Simulation summary

| Formula | Space group | Case | Theory | Remark | Result | measured |
|---|---|---|---|---|---|---|
| Ba₂GaBiO₆ | Fm3̄m | - | DFT-PBEsol | - | bulk modulus B_0 130 GPa | - |
| Y₂ZnAl | P4/mmm | - | DFT-PBEsol | - | elastic stiffness constant C13 54.85 GPa; elastic stiffness constant C33 98.00 GPa; elastic stiffness constant C44 63.20 GPa; ħω_p (directional average) 3.331 eV; intraband plasma energy for polarisation parallel to the basal plane 3.425 eV; c-axis Drude plasma frequency 3.135 eV | - |
| pyrite-type platinum dibismuthide | - | - | DFT (LDA) | - | V/N 24.6 Å^3/atom | volume 25.09 Å³/atom (diffraction) |
| NbPtAl | F-43m | - | DFT-r2SCAN | without LO-TO splitting | top zone-centre optical mode 285 cm⁻¹ | - |
| tin selenide | Fmm2 | - | vdW-DF3-opt2 | doubtful | mean density of states in a window of roughly ±0.2 eV centred on E_F 0.088 states/eV per atom | - |
| hafnium molybdate | P3̄m1 | -2.4% equibiaxial strain in (0001) | vdW-DF | - | V/N 16.5 Å^3/atom | - |
| MgZn₃Se₂Te₂ | P3m1 | - | GW (G₀W₀@HSE06) | - | computed electronic band gap 1.95 eV | - |
| VInF₃ | Pm3̄m | (111)-plane biaxial strain: -3%, cell clamped out of plane | DFT-HSE06 | - | maximum zone-centre vibrational frequency of the computational cell 535.7 cm⁻¹; maximum site-projected spin moment 2.411 μB; strain energy 14.39 meV atom⁻¹; average in-plane stress (tensile positive) -5.516 GPa | - |